Simulation summary

GFN1-xTB (tight binding) gives Pt [Fm-3m] a mean atomic volume of 17.3 Å³ per atom. Measurements on Pt (Fm-3m) find a volume of 15.08 Å³/atom (diffraction).
r²SCAN gives C2Lu3 [P-3m1] (remark: doubtful) a softest optical mode frequency at q = 0 (negative if unstable) of 68.72 1/cm.
r²SCAN+D3(BJ) predicts that Ag2BGaSe4 [I-4] has a conduction-band effective mass of 0.13 mₑ.
r²SCAN0 gives Ca4ClIN2 [P-6m2] (under uniaxial strain of -2% in the [11-20] direction) a theoretical E_gap of 4.33 eV.
r²SCAN+D3(BJ) predicts that H3F2 [P1] has a mean atomic volume of 11.1 Å³ per atom.
PET-OMat-S (machine-learned potential) gives AlSSe2TeTlZn [P1] a bulk modulus K of 30 GPa.
evGW0@PBEsol gives LiPtTaZn [F-43m] a theoretical E_gap of 1.40 eV.
LDA predicts that AlCuRu2 [Pmmm] has a mean atomic volume of 12.6 Å³ per atom.
PBEsol gives AgBiF4 [I4_1/amd] a bulk modulus K of 81 GPa.
OFR2 predicts that BaCdIn3 [I-4m2] (remark: doubtful: it includes the strain energy of another functional's geometry) has a formation energy per atom of -0.45 eV per atom.
optB86b-vdW predicts that BiNb2O8Sb [Cm] (remark: doubtful: it includes the strain energy of another functional's geometry) has a formation energy per atom of -2.18 eV per atom.
HSE06 gives GeSc2Te4 [R-3m] a theoretical E_gap of 1.22 eV.
HSE06 gives Ag3KNa2PSb [R3m] a theoretical minimum vertical band gap of 1.285 eV and a directionally averaged hole effective mass (harmonic mean) of 0.358 mₑ.
PBEsol gives S4SnSr2 [Ama2] a theoretical E_gap of 2.45 eV.
PBEsol gives GaO8SbTa2 [P2] a mean atomic volume of 11.9 Å³ per atom.
PBEsol gives La3LuO6 [P3m1] (+3.6% uniaxial strain along [0001]) a softest optical mode frequency at q = 0 (negative if unstable) of 51.99 1/cm, a mean electronic dielectric constant ε_∞ of 4.800, a long-wavelength index of refraction (isotropic average) of 2.191 and an extraordinary minus ordinary refractive index of -0.045.